Calculated properties

Task: estimate the DFT-LDA result for PbZnSSe [P-6m2].
Answer: elastic constant C11 85.38 GPa, elastic constant C12 68.60 GPa, elastic constant C13 56.64 GPa, elastic constant C33 150.6 GPa and elastic constant C44 -157.3 GPa

Task: estimate the MACE-MPA-0+D3(BJ) (machine-learned potential) result for Ga3AlGeO8 [Cm].
Answer: enthalpy of formation -2.26 eV/atom

Experimentally, InNaCs2F6 (Fm-3m) has a volume of 17.65 Å³/atom (diffraction).
Q: What does revPBE0 give for double perovskite InNaCs2F6?
A: The atomic volume is 19.0 Å³ per atom.

Q: What does r2SCAN meta-GGA give for Cu2Pt3 [R-3m] (remark: doubtful: the average over energy may be far from the value at the Fermi level itself, and can even change the other way)?
A: The average DOS within approximately ±0.2 eV of the Fermi level is 0.768 states/eV per atom.

Q: What does DFT (PBEsol) give for GaZn2Au [R3m]?
A: The enthalpy of formation is -0.07 eV/atom.

Task: estimate the r²SCAN+rVV10 result for SnPS3 [R-3] (-2% axial strain in the [11-20] direction).
Answer: E(ε) − E(0) -0.274 meV atom⁻¹ and applied uniaxial stress (σ > 0 for tension) 0.144 GPa

Q: What does HSE06 hybrid DFT give for V4Ta [I4/m]?
A: The atomic volume is 14.2 Å³ per atom.

Task: estimate the PET-MAD-S 1.6 (machine-learned potential) result for SnPb5Te6 [C2/m] ((100) biaxial strain, ε∥ = +2.25%, ε⊥ = 0) (remark: without LO-TO splitting).
Answer: top zone-centre optical mode 100 cm^-1

Q: What does rVV10 give for NbSe2I2 [C2/m]?
A: The calculated E_gap is 0.81 eV.

Task: estimate the PET-OMat-S (machine-learned potential) result for Ba2CaMgN8 [C2] (remark: doubtful: the cell and its end members may not have kept one structure).
Answer: energy of mixing ΔE_mix (reference states: BaCaN4 and BaMgN4, both in space group C2) 25.07 meV atom⁻¹

When Cu3SbS4 (I-42m) is measured, the band gap is 0.74 eV (famatinite, 298 K).
Q: What does HISS give for famatinite Cu3SbS4 [I-42m] (remark: doubtful)?
A: The calculated lowest direct bandgap is 0.855 eV.

Task: estimate the DFT (PBEsol) result for GaSbO4 (gallium antimonate) [P21/c] (remark: doubtful).
Answer: ε(0) 13.9